Computed values

Calculations on MgMnTe2 in R3m with GGA-PBEsol (remark: not the ground state) yield an average volume per atom of 32.3 A^3/atom.

Measurements on La2O3 (C-form, Ia-3) find an optical gap of 5.6 eV (film, onset of strong absorption, UV absorption edge). Calculations on hexagonal La2O3 in P-3m1 with GGA-PBE yield a calculated minimum vertical band gap of 3.968 eV.

Calculations on Al3BP4 in R3m with LDA yield a me* of 0.35 mₑ.

With rev-vdW-DF2, we obtain for MoTi3Nb2N6 in P4/mmm (on the lattice of HfTi3Nb2N6) a density of states N(E) averaged over approximately EF ± 0.4 eV of 0.550 states/eV per atom.

Calculations on Hf4ZrC4P in R3m with MACE-MPA-0 (machine-learned potential) yield an average volume per atom of 13.6 A^3/atom.

With LDA, we obtain for Ti3VSi4 in Pm (at 20 GPa) a density of states N(E) averaged over approximately EF ± 0.2 eV of 0.477 states/eV per atom.

Calculations on Fe2PtNi in Pmmm (+2% biaxial strain in the (001) plane) with EAM (force field) yield a total energy per atom referenced to zero strain of 7.261 meV per atom and an average in-plane stress (σxx + σyy)/2 (tensile > 0) of 4.893 GPa.

Calculations on Mn6SnGeC2 in P4/mmm (+1% uniaxial strain along [001]) with GGA-PBE yield an average volume per atom of 11.5 A^3/atom.

With r²SCAN, we obtain for Hg2Zn2SSe3 in Pm an E_f of -0.52 eV atom⁻¹.

In experiments on PbS0.5Se0.5 (alloy, Fm-3m), the band gap is 0.33 eV (300 K). Calculations on Pb2SSe in P4/mmm with GGA-PBEsol yield a calculated minimum vertical band gap of 0.331 eV.

With GGA-PBEsol, we obtain for Ni3Ag3Sn2 in R3m a density of states N(E) averaged over approximately EF ± 0.2 eV of 0.554 states/eV per atom.

Calculations on a sheet of Bi2InSbTe6 with r²SCAN (remark: doubtful) yield a conduction band minimum below the vacuum level of 4.77 eV.

With SevenNet-0 (machine-learned potential), we obtain for CuZn3Sn2 in Pmm2 (+1% biaxial strain in the (100) plane) an average volume per atom of 19.6 A^3/atom.

With r²SCAN, we obtain for Cs2RbBiH6 in Fm-3m a density of 3.903 g/cc, an average nearest-neighbor distance ⟨dNN⟩ of 2.496 angstrom, an a of 9.878 angstrom and an average distance from the H site to the atoms in its nearest-neighbour shell of 2.168 angstrom.

With GGA-PBE, we obtain for Tb4Fe3B6 in C2/m an E_f of -0.40 eV atom⁻¹.

In experiments on HfO2 (phase not stated), the density is 10.2 g/cm³. With GGA-PBE, we obtain for polar orthorhombic HfO2 in Pca21 an a of 5.268 angstrom, a length of lattice vector b of 5.048 angstrom, a c of 5.079 angstrom, a density of 10.35 g/cc, an average nearest-neighbor distance ⟨dNN⟩ of 2.068 angstrom and a d_min(Hf–first shell) of 2.039 angstrom.

Calculations on a two-dimensional structure of GeSe with PW91 yield a conduction band minimum below the vacuum level of 3.46 eV.

With GFN1-xTB (tight binding), we obtain for GeSi5C5Sn in P3m1 (-2.4% biaxial strain in the (0001) plane) a density of states N(E) averaged over approximately EF ± 0.4 eV of 0.235 states/eV per atom.

Calculations on GeBi2Ga2Te7 in P3m1 (at 6 GPa) with revTPSS (remark: doubtful: the average over energy may be far from the value at the Fermi level itself, and can even change the other way) yield a density of states N(E) averaged over approximately EF ± 0.4 eV of 0.327 states/eV per atom.

With optB88-vdW, we obtain for CoPS3 in C2/m a magnetic moment per atom of 0.20 μ_B/atom.

Measurements on BiVO4 (monoclinic scheelite) find a static permittivity of 68 (ceramic, at microwave frequency). Calculations on tetragonal zircon BiVO4 with GGA-PBE yield a static relative permittivity of 49.0.

With GGA-PBEsol, we obtain for Al2PAs in R3m (+1.5% biaxial strain in the (0001) plane) a total energy per atom referenced to zero strain of 4.997 meV per atom and an average in-plane stress (σxx + σyy)/2 (tensile > 0) of 2.468 GPa.

With r²SCAN, we obtain for Cd4Se3Te in P3m1 (-3% uniaxial strain along [0001]) a calculated electronic band gap of 0.70 eV.

Calculations on CaC2-II in C2/c with WC (remark: doubtful: it includes the strain energy of another functional's geometry) yield a ΔE (vs. I4/mmm phase) of -1.68 meV per atom.

With r2SCAN+D3(BJ), we obtain for ZrBr4 in P2/c (on the lattice of ZrCl4) an average nearest-neighbor distance ⟨dNN⟩ of 2.523 angstrom and an average distance from the Br site to the atoms in its nearest-neighbour shell of 2.618 angstrom.

Calculations on Fe3Co6InAl2 in Immm with GGA-PBEsol yield a longest In bond length in the first coordination shell of 2.873 angstrom.

Experiment gives TiO2 (P42/mnm) a volume of 10.38 Å³/atom (diffraction). With SevenNet-0 (machine-learned potential), we obtain for TiO2 in Pnma an average volume per atom of 17.0 A^3/atom.

Calculations on Cd3TeO6 in P21/c (+2% biaxial strain in the (001) plane, other dimensions held) with GGA-PBEsol yield a me* of 0.15 mₑ.

With GGA-PBEsol, we obtain for BaAl2ZrO6 in R32 (at 6 GPa) a ΔV/V0 of -3.161 %.

Calculations on W2Se3Te in Imm2 (-1.2% biaxial strain in the (010) plane) with PBE+D3(BJ) (remark: doubtful) yield a me* of 0.43 mₑ.

In experiments on GeS (B16, Pnma), the band gap is 1.77 eV. Calculations on rock-salt GeS in Fm-3m with GW (G0W0@LDA) (remark: doubtful: the step to a band edge, which was taken from another method's bands, may not hold here) yield a calculated electronic band gap of 0.00 eV.

Calculations on Ac3Ge in P63/mmc with PET-OMat-S (machine-learned potential) yield a single-crystal elastic constant C44 of 15.65 GPa and a Poisson's ratio νH in the Hill approximation of 0.406.